Simulation summary

* Co$_2$SbAsS$_2$ [P2$_1$], uniaxial [001] strain of +2%: r2SCAN meta-GGA (remark: without LO-TO splitting) maximum zone-center phonon frequency (no LO-TO splitting) 387 cm⁻¹
* Hf3PtSe8 [P-3m1], +0.8% biaxial strain in the (0001) plane: rVV10 (remark: without LO-TO splitting) maximum zone-center phonon frequency (no LO-TO splitting) 215 cm⁻¹
* Sn$_2$Cd$_3$S$_2$Te$_3$ [C2/m], keeping the Sn$_2$Ge$_3$S$_2$Te$_3$ lattice: DFT (PBEsol) (remark: without LO-TO splitting) maximum zone-center phonon frequency (no LO-TO splitting) 201 cm⁻¹
* ScGaN$_2$ [Pmn2$_1$]: DFT (PBEsol) (remark: without LO-TO splitting) maximum zone-center phonon frequency (no LO-TO splitting) 642 cm⁻¹
* MgLuNO [Pmc21], on the lattice of MgLaNO: r2SCAN+D3(BJ)-ATM (remark: without LO-TO splitting) maximum zone-center phonon frequency (no LO-TO splitting) 503 cm⁻¹
* Au$_2$AgIn$_2$Sn [P$\bar{4}$m2], under biaxial strain of -1.5% in the (001) plane: r2SCAN meta-GGA (remark: without LO-TO splitting) maximum zone-center phonon frequency (no LO-TO splitting) 152 cm⁻¹
* TiAu$_2$ [I4/mmm]: MACE-MPA-0 (machine-learned potential) (remark: without LO-TO splitting) maximum zone-center phonon frequency (no LO-TO splitting) 201 cm⁻¹
* Mg$_3$ZnS$_4$ [R$\bar{3}$m], keeping the Mg$_3$ZnSe$_4$ lattice: r2SCAN meta-GGA (remark: without LO-TO splitting) maximum zone-center phonon frequency (no LO-TO splitting) 337 cm⁻¹
* Si$_4$C$_3$Ge [Pmm2], under biaxial strain of +2% in the (001) plane: PET-MAD-S 1.6 (machine-learned potential) (remark: without LO-TO splitting) maximum zone-center phonon frequency (no LO-TO splitting) 761 cm⁻¹
* ScTlGeF$_6$ [P312]: r2SCAN meta-GGA (remark: without LO-TO splitting) maximum zone-center phonon frequency (no LO-TO splitting) 475 cm⁻¹
* CuGaSe$_2$ [Pm], P = 0.5 GPa: DFT-LDA (remark: without LO-TO splitting) maximum zone-center phonon frequency (no LO-TO splitting) 267 cm⁻¹ [experimental value: CuGaSe2 (I-42d) at ambient pressure: highest zone-centre phonon = 257 cm⁻¹ (polarised infrared reflectivity)]
* Ba$_2$SrCl$_6$ [P$\bar{6}$2m]: r2SCAN+D3(BJ) (remark: without LO-TO splitting) maximum zone-center phonon frequency (no LO-TO splitting) 234 cm⁻¹
* Zn$_2$SnSiN$_4$ [I$\bar{4}$]: PET-MAD-S 1.6 (machine-learned potential) (remark: without LO-TO splitting) maximum zone-center phonon frequency (no LO-TO splitting) 790 cm⁻¹
* pyrite-type GeN$_2$ [Pa$\bar{3}$]: r2SCAN+D3(BJ) (remark: without LO-TO splitting) maximum zone-center phonon frequency (no LO-TO splitting) 993 cm⁻¹
* Ga$_6$PAs$_3$Sb$_2$ [P$\bar{4}$m2]: DFT (PBEsol) (remark: without LO-TO splitting) maximum zone-center phonon frequency (no LO-TO splitting) 331 cm⁻¹
* Cu$_3$In$_3$SiSe$_8$ [P$\bar{4}$]: HSE06 hybrid DFT (remark: without LO-TO splitting) maximum zone-center phonon frequency (no LO-TO splitting) 430 cm⁻¹